DFT results

KLu₂AuO₄ in P3̄m1, gap: HSE06, wavelength: 589, thickness: 500 by r²SCAN+rVV10 with independent particles and HSE06's gap, where absorption reaches 1 per μm → photon energy at α = 1 × 10⁴ cm⁻¹ 3.66 eV
Ti₃Ta₂Al₁₂Si₃ in I4̄m2, treated as non-magnetic by GGA-PBE → bulk elastic modulus 122 GPa
Hf2Ga2Sn in Fdd2 by r2SCAN meta-GGA → magnetic moment per atom 0.00 μ_B/atom
Cs₂Ag₂F₅ in P4/mmm by r²SCAN+rVV10 → density ρ 5.54 g/cc, E_compound − E_competing phases 20 meV/atom, E_coh per atom 3.46 eV per atom, DOS(E_F) 0.29 per eV per atom
Pd₃I₂O₁₂ in C2 by r²SCAN+rVV10 → theoretical VBM–CBM gap 1.10 eV
TaBS4 in I222 by r²SCAN+rVV10 → density ρ 3.79 g/cc, E_compound − E_competing phases 189 meV/atom, E_coh per atom 5.13 eV per atom
2H-LiNbSe₂ by r2SCAN meta-GGA → magnetic moment per atom 0.00 μ_B/atom
Li₃CuO₂ in Cmme by r²SCANh → E_f -1.60 eV per atom
Zr₂V₂MnAl in Cmcm by r2SCAN meta-GGA → E_f -0.23 eV per atom
KCr₅Te₈ in C2/m by GGA-PBE → E_f -0.31 eV per atom
RbVF₃ in Pm3̄m by r²SCAN+U → density ρ 4.37 g/cc, E_compound − E_competing phases -25 meV/atom
Fr₂CsTe₂ in R3̄m by r²SCAN+rVV10 → V/N 51.8 Å³ per atom
Li3Cr2TiO6 in C2/m by r²SCAN+U → E_f -2.55 eV per atom
W2TcIr in Pmm2 by r2SCAN meta-GGA → magnetic moment per atom 0.00 μ_B/atom
Ba₂Fe(CN)₆ in P3̄ by PBEsol, harmonic → lowest Γ-point optical phonon frequency (PBEsol, negative if imaginary) 72 cm⁻¹, GGA-PBEsol frequency of the top Gamma-point phonon excluding the LO shift 2103 cm⁻¹, PBEsol frequency of the softest cell-doubling mode (negative values denote imaginary modes) 52 cm⁻¹, most negative phonon frequency (PBEsol, 0 if no imaginary modes) 0 cm⁻¹, maximum phonon frequency (PBEsol) 2103 cm⁻¹, ⟨ω_ph⟩ from PBEsol 535 cm⁻¹
Gd₃SbO₃ in C2/m by r2SCAN meta-GGA → V/N 19.3 Å³ per atom [experiment: volume = 19.30 Å³/atom (293 K, diffraction)]